Calculated properties

Compound & Space group & Case & Method & Remark & Result & experiment \\
\hline
orthorhombic KCuZrS$_3$ & No. 63 & -1% (100) biaxial strain & DFT-LDA & doubtful & electron effective mass 0.56 m_e & - \\
tetragonal Na$_2$BaV$_4$O$_{12}$ & No. 123 & - & PBE+U & - & lattice parameter a 8.147 Å; length of lattice vector c 5.665 Å & - \\
HfVSe4 & Pc & - & DFT (PBEsol) & - & near-Fermi-level density of states (DOS, window half-width ≈ 0.4 eV) 0.441 states/eV per atom; spin polarization near the Fermi level 70.08 %; largest local magnetic moment (spin contribution) 1.316 Bohr magnetons & - \\
orthorhombic Ni$_4$GeSi$_3$ & No. 38 & - & DFT-LDA & - & near-Fermi-level density of states (DOS, window half-width ≈ 0.2 eV) 0.276 states/eV per atom & - \\
rhombohedral InGaS$_2$ & No. 160 & - & PET-MAD-S 1.6+D3(BJ) (machine-learned potential) & - & lowest ω$_{opt}$(Γ) (< 0 if imaginary) 57.66 cm^-1 & - \\
monoclinic HfSSe & No. 11 & +1.6% uniaxial strain parallel to [001] & r2SCAN+rVV10 & - & volume per atom 24 Å3/atom & - \\
tetragonal Eu$_2$Co$_4$Si$_3$Ge & No. 99 & - & PBE+U & - & net magnetization 1.4 μ_B/atom & - \\
trigonal Se & No. 152 & -1.5% (0001) biaxial strain & r2SCAN+D3(BJ) & - & elastic strain energy 1.635 meV/atom; average in-plane normal stress (+ tensile, − compressive) -0.342 GPa & - \\
lithium niobate-type MgTiO$_3$ & - & - & DFT (PBE) & - & C33 249.2 GPa; C44 63.49 GPa; Poisson's ratio (Voigt–Reuss–Hill average) 0.288; speed of sound (longitudinal, polycrystalline) 8.242 km s⁻¹; polycrystalline transverse sound velocity 4.496 km s⁻¹; Θ$_D$ (elastic) 682.1 K & MgTiO3 (R-3): Debye temperature = 687 K (from elastic constants, from the density and sound velocities measured by Liebermann); MgTiO3 (ilmenite structure, R-3): longitudinal speed of sound = 8.38 km/s (polycrystal), transverse speed of sound = 4.49 km/s (polycrystal) \\
NbMn2Al & Fm-3m & - & WC & - & near-Fermi-level density of states (DOS, window half-width ≈ 0.2 eV) 0.760 states/eV per atom; average Fermi velocity 2.352 10⁵ m/s; spin polarization near the Fermi level -92.30 %; largest local magnetic moment (spin contribution) 1.130 Bohr magnetons & - \\
tetragonal Hg$_2$SeTe & No. 115 & - & Stillinger-Weber (force field) & - & lowest ω$_{opt}$(Γ) (< 0 if imaginary) 58.26 cm^-1 & - \\
GaN & - & at a pressure of 3 GPa & DFT (PBE) & - & static dielectric constant 11 & GaN (P63mc) at ambient pressure: static permittivity = 9 (300 K) \\